DFT results

C4H8N2OS (space group P2_1/c) | r²SCAN+rVV10 | volume per atom: 9.5 Å^3/atom [experiment: volume = 10.29 Å³/atom (298 K, diffraction)]
Ba2RhPtSn4 (space group Amm2) | r²SCAN | G-modulus: 24.2 GPa | elastic modulus (E): 63.8 GPa | lateral contraction ratio ν: 0.32 | ρ_calc: 8.00 g/cc | B: 56.8 GPa | universal anisotropy factor AU: 1.2
Eu(SO4)(OH) (space group P21/c) | r²SCAN | effective mass of holes in the b direction: 8.4 mₑ | hole effective mass at 18° from the a* axis: 10 mₑ | mh* (18° from c): 20 mₑ
MgPo (space group F-43m) | r²SCAN shifted to the HSE06 gap+SOC | long-wavelength refractive index: 2.58 | optical permittivity ε_opt: 6.68 | real refractive index (589 nm): 2.82 | threshold energy for direct absorption of 1 per micrometer: 1.23 eV | calculated offset of the absorption onset above the band gap: 0.07 eV | threshold energy for direct absorption of 10 per micrometer: 2.78 eV
PdAuGa4 (space group P4/mmm) | r²SCAN | gallium 4p occupation number per atom: 2.0 | occupied Ga 4p band center relative to the Fermi level: -3.76 eV
Rb2GeAs2Se6 (space group P-3) | r²SCAN+rVV10 | electron effective mass m*: 0.78 mₑ
Tl4CrI6 (space group Cccm) | r²SCAN+U+rVV10 shifted to the HSE06 gap | calculated offset of the absorption onset above the band gap: 0.81 eV | threshold energy for direct absorption of 10 per micrometer: 4.37 eV | linear absorption coefficient (direct transitions, 589 nm): 0.00 per μm | maximum theoretical PV efficiency for a 0.5-micrometer-thick absorber (direct absorption only): 3.1 %
La2Pd3Si (space group Pmm2) | r²SCAN | reflectivity at 450 nm: 47 % | reflectivity at 550 nm: 48 % | reflectivity at 633 nm: 56 % | reflectivity at 650 nm: 57 %
Ti3Te (space group P21/m) | r²SCAN | N(EF): 0.63 per eV per atom
Sc4HfGa5 (space group P4/mmm) | r²SCAN | DOS at the Fermi level (SOC included): 0.59 per eV per atom
Rb3V(PO4)2 (space group P-3m1) | r²SCAN+U | m*_DOS (electrons): 6.1 mₑ | conduction-band effective DOS at 300 K: 3.8e+20 cm⁻³ | energy difference from the first conduction band to the next with the same spin: 1.19 eV | hole effective mass: 4.6 mₑ | density-of-states mass md* for holes: 7.1 mₑ | effective density of states at the valence band edge at 300 K: 4.8e+20 cm⁻³
MnRh4Zn3 (space group Pmmm) | r²SCAN | stiffness coefficient c11: 259 GPa | stiffness coefficient c12: 160 GPa | stiffness coefficient c13: 155 GPa | stiffness coefficient c22: 321 GPa | stiffness coefficient c23: 98.2 GPa | stiffness coefficient c33: 316 GPa
CaPd2Au (space group R-3m) | r²SCAN | ε″ (interband, 0.5 eV): 47 | ε″ (interband, 0.75 eV): 30 | ε″ (interband, 1 eV): 32 | ε″ (interband, 1.25 eV): 37 | ε″ (interband, 1.5 eV): 30 | ε″ (interband, 2 eV): 20
Pu3TeCl7 (space group P3m1) | r²SCAN+rVV10 shifted to the HSE06 gap | long-wavelength refractive index: 1.88 | optical permittivity ε_opt: 3.54 | real refractive index (589 nm): 1.97 | zero-frequency electronic birefringence Δn(0): 0.148 | birefringence Δn at 589 nm: 0.209 | reciprocal dispersive power: 9.5
Sr3Ag8In3 (space group Immm) | r²SCAN | distance between nearest silver atoms: 2.79 angstrom | nearest-neighbour Ag–In distance: 2.81 angstrom | nearest-neighbour Sr–Ag distance: 3.31 angstrom
Pd3InSn2 (space group P2_1/m) | r²SCAN | spectral width of the hyperbolic regime: 0.00 eV | ⟨ε2^inter⟩ (800–2500 nm): 32